Calculated properties

According to a learned potential, harmonic, on a structure that the potential relaxed and DFT didn't, monoclinic V2NbNaO8 in C2/m has a lowest Γ-point optical phonon frequency from a machine-learned potential (negative if imaginary) of 105 cm⁻¹, an ω_max(Γ) (MLIP, no LO-TO splitting) of 1019 cm⁻¹, a lowest cell-doubling zone-boundary phonon frequency (MLIP, imaginary modes shown as negative) of 36 cm⁻¹, a MLIP minimum phonon frequency ω_min (negative if imaginary, otherwise 0) of 0 cm⁻¹, a phonon ω_max (MLIP) of 1047 cm⁻¹ and a MLIP-predicted mean phonon wavenumber of 378 cm⁻¹. At the HSE06 level, monoclinic SiB2O5 in C2 shows a calculated E_gap of 7.76 eV. At the r2SCAN+U level, monoclinic In2MnCoO6 in P2_1/c shows a total magnetic moment per atom of 0.60 μ_B/atom. According to PBE, rhombohedral LuGaB2O6 in R-3 has a mean atomic volume of 10.2 A^3/atom. According to r2SCAN, tetragonal Fe8As in I4/mmm has a calculated E_gap of 0.00 eV. At the PBE level, tetragonal IrUSi3 in I4mm shows a maximum local magnetic moment of 2.02 Bohr magnetons, a magnetization of 0.00 T, a magnitude of the spin polarisation of the Fermi-level density of states of 0.0 % and an energy by which FM order is favored over the best competing order of -2 meV per magnetic atom. Measurements on it find a saturation moment per atom of 0.132 μB (single crystal, in a saturating field, along c, 2 K, magnetisation). At the PBE level, tetragonal Ti2B in I4/mcm shows an enthalpy of formation of -0.40 eV per atom. According to PBE, monoclinic Ga5Rh4Ru in C2/m has a mean atomic volume of 13.9 A^3/atom. According to r2SCAN, Ba2ZnSb2 in Ibam has a total magnetic moment per atom of 0.00 μ_B/atom. At the r2SCAN+rVV10 level, chiolite Al3Na5F14 shows a mean atomic volume of 11.2 A^3/atom. As measured, Al3Na5F14 (P4/mnc) has a volume of 11.63 Å³/atom (diffraction). At the r2SCAN+rVV10 level, tetragonal FeCdI4 in I-4 shows an enthalpy of formation of -0.48 eV per atom. At the r2SCAN level, trigonal BaSb2O6 (barium antimonate) in P-31m shows a crystallographic density D_x of 5.56 g cm⁻³, a decomposition energy (negative if stable) of -155 meV per atom and an atomization energy per atom of 4.76 eV per atom. At the r2SCAN+rVV10 level, GdLuCu2Se4 in P21/m shows a crystallographic density D_x of 7.06 g cm⁻³, a decomposition energy (negative if stable) of 29 meV per atom and an atomization energy per atom of 4.86 eV per atom. At the HSE06 level, tetragonal CdTe (cadmium telluride) in P4/nmm shows a calculated E_gap of 1.19 eV. As measured, CdTe (phase not stated) has a band gap of 1.44 eV (300 K, direct; zincblende and wurtzite not distinguished). At the r2SCAN level, orthorhombic PdPS (palladium phosphide sulfide) in Pbcn shows an ion-clamped dielectric constant (r²SCAN) of 12.15. According to r2SCAN0, Rb2SiF6 in Fm-3m has a total magnetic moment per atom of 0.00 μ_B/atom. At the r2SCAN linear response, mean field level, tetragonal TiTl2Cl5 in P4/mmm shows a Néel temperature in the mean-field approximation (linear response) of 69 K. According to r2SCAN, hexagonal AlAuV in P6_3/mmc (spin polarisation off) has a bulk modulus B of 166 GPa. At the r2SCAN level, monoclinic Fe2TeSe3 in Pm shows a crystallographic density D_x of 7.46 g cm⁻³ and an atomization energy per atom of 3.41 eV per atom. According to r2SCAN+U, triclinic Fe3CoBaO7 in P1 has a total magnetic moment per atom of 0.00 μ_B/atom. According to r2SCAN, NaFeS2 in R-3m has a calculated E_gap of 0.58 eV. According to PBE, trigonal BePb2O3 in P321 has a total magnetic moment per atom of 0.00 μ_B/atom. At the r2SCAN+U level, monoclinic RuNiBa2O6 in C2/m shows a maximum local magnetic moment of 1.71 Bohr magnetons, a magnetization of 0.00 T and an energy by which FM order is favored over the best competing order of -7 meV per magnetic atom. At the r2SCAN+rVV10 level, trigonal NbAu3Te4 in P-3m1 shows an enthalpy of formation of -0.10 eV per atom.